How well do first-principles methods describe C2H10F10N2Np2 (C2/c)?

Volume: expt.: 9.48 Å³/atom (193 K, diffraction) | calculated: r²SCAN+rVV10 9.27 Å³/atom